With r2SCAN+rVV10, we obtain for orthorhombic SrSnO3 (space group Imma) a volume of 13.2 Å3/atom. As measured, SrSnO3 (Pnma) has a volume of 13.13 Å³/atom (diffraction).